First-principles data

[PET-MAD-S 1.6 (machine-learned potential)] Nb4MoW3B4 [No. 8]: atomic volume = 13 Å³/atom
[HSE06] BaPbZr2O6 [No. 44]: atomic volume = 15 Å³/atom
[r2SCAN] BaNi2Ge [No. 166]: atomic volume = 20 Å³/atom
[EAM (force field)] PtNi2Cu3 [No. 8]: atomic volume = 12 Å³/atom
[HSE06] MnFe2PtNi4 [Amm2]: atomic volume = 12 Å³/atom
[r2SCAN] Ba2LiAg3In2Ge2 [Pmm2]: atomic volume = 25 Å³/atom
[r2SCAN] Zn2HfO4 [No. 12]: atomic volume = 13 Å³/atom
[HSE06] strontium monotelluride (SrTe) [No. 194]: atomic volume = 38 Å³/atom
[PBEsol] YBi2ScO6 [No. 1]: atomic volume = 15 Å³/atom
[PET-MAD-S 1.6 (machine-learned potential)] 2H-carborundum [No. 186]: atomic volume = 10 Å³/atom [experimental value: volume 10.34 Å³/atom (diffraction)]
[MS-PBEl] CuSnBi [No. 216]: atomic volume = 24 Å³/atom
[PBEsol] KAgLa2Cd2F12 [P-6]: atomic volume = 14 Å³/atom
[r2SCAN+D3(BJ)-ATM] AlSnO3 [No. 162]: atomic volume = 14 Å³/atom
[PBEsol] W4Pt4Ag3Au [No. 107]: atomic volume = 16 Å³/atom
[PBEsol] Ti5Pd3 [No. 123]: atomic volume = 15 Å³/atom
[r2SCAN] Ni2CuAl5 [P2]: atomic volume = 13 Å³/atom
[PBEsol] La4Po3Te [No. 221]: atomic volume = 34 Å³/atom
[PET-MAD-S 1.6 (machine-learned potential)] ordered In0.6Al0.4As [No. 12]: atomic volume = 21 Å³/atom
[PET-MAD-S 1.6 (machine-learned potential)] AgAu8Cu6 [No. 148]: atomic volume = 16 Å³/atom
[N12] Cs2Rb4Au6Sb3As [No. 6]: atomic volume = 33 Å³/atom
[r2SCAN] Mg2NbN3 [C2/c]: atomic volume = 12 Å³/atom
[HSE06] Y4MnRe5Ni2Si8 [No. 121] (remark: doubtful: the cell isn't fully relaxed): atomic volume = 16 Å³/atom
[MACE-MPA-0 (machine-learned potential)] NaAgBaFeV2O8 [No. 156]: atomic volume = 15 Å³/atom
[PBEsol] Pb2Sn2SeTe3 [No. 8]: atomic volume = 31 Å³/atom
[PBEsol] Ga4N3P [No. 160]: atomic volume = 13 Å³/atom
[PBEsol] La2GaAl4Si [No. 38]: atomic volume = 21 Å³/atom
[r2SCAN] Hf3Au5 [P4/mmm]: atomic volume = 19 Å³/atom
[PBEsol] Mn3B4 [Immm]: atomic volume = 8 Å³/atom [experimental value: volume 8.24 Å³/atom (diffraction)]
[HSE06] Rb2TeO2F4 [No. 12]: atomic volume = 18 Å³/atom
[rev-vdW-DF2] titanium tritelluride (TiTe3) [No. 11]: atomic volume = 27 Å³/atom
[r2SCAN] Ti3IrCo2 [No. 164]: atomic volume = 14 Å³/atom
[r2SCAN] Ba3SrRhAu [No. 25]: atomic volume = 38 Å³/atom